Calculated properties

Formula, Space group, System, Method, Remark, Result, experiment
molybdenum monocarbide, "P63/mmc, No. 194", -, HSE06, -, density of states within about 0.2 eV of the Fermi level 0.281 states/eV per atom; mean Fermi velocity 5.217 10⁵ m/s; energy relative to the WC type structure 234.6 meV/atom, -
Ti-Mo-Ru-Co compound Ti3MoRu3Co, "P4mm, No. 99", "(100) biaxial strain, ε = +2%", CHGNet 0.3.0 (machine-learned potential), -, volume 14 Å³ per atom, -
Zn6Se4TeS, "C222, No. 21", -, Stillinger-Weber (force field), -, volume 23 Å³ per atom, -
MgPt2, Fd-3m, -, MACE-MPA-0 (machine-learned potential), -, volume 17 Å³ per atom, -
LiLa2RuO6, P21/c, -1.2% biaxial strain in the (001) plane, PBEsol, -, volume 12 Å³ per atom, unstrained LiLa2RuO6 (P21/c): volume 12.20 Å³/atom (diffraction)
Ti6CuTeSe, "P-6, No. 174", -, r²SCAN+SOC, -, formation energy -0.5 eV per atom, -
copper magnesium chloride (Cu2MgCl4), "Ama2, No. 40", -, PBEsol0, doubtful: it includes the strain energy of another functional's geometry, energy relative to the I-42m order 20.25 meV/atom, -
Pd-Ag-Sn compound Pd2AgSn, "P4/mmm, No. 123", -, r²SCAN, doubtful: it relaxed to a cell whose proportions differ from the given one's by over 8%, lowest optical phonon at the zone centre (negative if imaginary) 65.68 cm⁻¹, -
Mo-Al compound Mo2Al3, "I4/mmm, No. 139", "(001) biaxial strain, ε = -2.4%", PET-MAD-S 1.6 (machine-learned potential), -, volume 15 Å³ per atom, -
HfZr2NiSi4, Pm, -0.75% biaxial strain in the (010) plane, r²SCAN, -, lattice constant a 5.050 Å; lattice constant b 3.771 Å; lattice constant c 7.018 Å; density 6.699 g/cm³; mean distance to the nearest neighbour 2.478 Å; shortest distance from Si to its first shell of neighbours 2.265 Å, -
Fe-Co-Ga compound Fe4CoGa5, "P4/mmm, No. 123", -, rMS-RPBEl, -, calculated band gap 0.0 eV, -
zirconium tin platinum sulfide (ZrSn2PtS8), "P3m1, No. 156", +3% uniaxial strain parallel to [1-100], r²SCAN+rVV10, -, mean transverse strain -0.857 %, -
ordered Zr0.5Ti0.5Ge0.5Si1.5, "C2, No. 5", -, AM05, -, density of states within about 0.2 eV of the Fermi level 0.364 states/eV per atom, -
MoAu5, P-62m, -, HISS, without LO-TO splitting, highest zone-center phonon 175 cm⁻¹, -
chromium cobalt selenide (CrCo2Se4), "C2/m, No. 12", -, SevenNet-l3i5 (machine-learned potential), -, bulk modulus 80 GPa, -
h-ditungsten trinitride, -, +2.4% uniaxial strain parallel to [0001], rVV10, -, volume 12 Å³ per atom, -